TaRh2Al (space group P4/mmm) by PET-MAD-S 1.6 (machine-learned potential) (remark: without LO-TO splitting) → highest phonon wavenumber at q = 0 (without LO–TO splitting) 333 cm⁻¹
BaSiN₂ (space group I4̄2d) by r2SCAN meta-GGA → formation energy per atom -1.31 eV atom⁻¹
Y₆C₂N (space group C2/m), -1.5% (010) biaxial strain by SevenNet-l3i5 (machine-learned potential) → volume per atom 22.0 Å³ per atom
PuAl₂ (space group Cmmm) by DFT (PBEsol) → formation energy per atom -0.45 eV atom⁻¹ [experiment: PuAl2 (Fd-3m): formation enthalpy = -141.9 kJ/mol]
Be₂Cd₂Se₃Te (space group C2) by DFT (PBEsol) → bulk modulus B_0 60 GPa
C₄H₇BrINTe₂ (space group Cc), +2% uniaxial strain parallel to [001] by DFT (PBEsol) → calculated electronic band gap 1.62 eV
PdAu₄ (space group Immm) by PET-OMAD-S (machine-learned potential) → bulk modulus B_0 171 GPa
orthorhombic perovskite cadmium metatitanate (space group Pnma), +0.8% uniaxial strain parallel to [001] by DFT (PBEsol) → strong-absorption onset (α = 10 μm⁻¹) 2.574 eV, optical reflectance for 589 nm light 26.85 %, real part of the complex refractive index at 589 nm 3.151, Im(ñ) at 589 nm 0.001, real part of the complex refractive index at 193 nm 1.978, Im(ñ) at 193 nm 1.243
Ag₂SnGeSi₂P₆ (space group P1), 43% unlike-species pairs, P1 ordering by PET-MAD-S 1.6 (machine-learned potential) → formation energy per atom -0.07 eV atom⁻¹
Hf2TiRu (space group P4/mmm) by DFT (PBEsol) → formation energy per atom -0.33 eV atom⁻¹
YFeIrSi₂ (space group I4̄m2) by HSE06 hybrid DFT → near-Fermi-level density of states (DOS, window half-width ≈ 0.2 eV) 0.283 states/eV per atom, G_VRH 111.5 GPa, E_Hill 274.4 GPa, elastic stiffness c11 328.5 GPa, elastic stiffness c12 100.4 GPa, elastic stiffness c13 96.63 GPa
Tl₄CdHgSi₂Se₈ (space group P4̄2m) by GW (G0W0 from r2SCAN) → calculated min. direct gap 1.670 eV, median energy of optical transitions 5.164 eV
tantalum disulphide (TaS₂) (space group Fmm2) by rVV10 → volume per atom 20.2 Å³ per atom [experiment: TaS2 (P63/mmc): volume = 19.18 Å³/atom (diffraction)]
Sc2OsPd (space group P4/mmm), on the lattice of Sc2OsNi by HSEsol → bulk modulus B_0 199 GPa
Hf₂VSi₂ (space group P4/mbm) by SCAN+rVV10 → optical reflectance for 589 nm light 50.89 %, real part of the complex refractive index at 589 nm 3.313, Im(ñ) at 589 nm 2.895, real part of the complex refractive index at 193 nm 2.210, Im(ñ) at 193 nm 2.420
HfW₂N (space group P4/nmm), lattice parameters set to HfTa₂N values by PET-OMAD-S (machine-learned potential) → G_VRH 109.5 GPa, E_Hill 278.5 GPa, elastic stiffness c11 345.7 GPa, elastic stiffness c12 137.0 GPa, elastic stiffness c13 138.6 GPa, elastic stiffness c33 309.2 GPa